DFT results

Hartree-Fock run on PbBa3O4 [Amm2] finished: calculated smallest direct gap = 9.448 eV
LDA run on MgGeO3 [P21/m], at 1 GPa finished: calculated smallest direct gap = 3.349 eV; vs experiment: MgGeO3 (Pbca) at ambient pressure: optical gap = 5.68 eV (polycrystal, 295 K, diffuse reflectance)
DD-RSH-CAM run on Ti2P2O9 [P21/c], +0.8% uniaxial strain along [010] finished: calculated smallest direct gap = 7.407 eV
HSE run on B6PBi3Sb2 [P3m1], +2.4% uniaxial strain along [1-100], other dimensions held finished: calculated smallest direct gap = 0.392 eV, energy relative to the unstrained cell = 6.756 meV/atom, uniaxial stress, positive in tension = 5.120 GPa
DD-r²SCANH run on Al4Ga4TeSe7 [P3m1] finished: calculated smallest direct gap = 2.214 eV
HSE run on 2H-GeC finished: calculated smallest direct gap = 4.012 eV
GGA-PBEsol run on BiCaBaF [P4/nmm] finished: calculated smallest direct gap = 1.049 eV
r²SCAN+rVV10 run on AlGaSc2N4 [Cm] finished: calculated smallest direct gap = 1.928 eV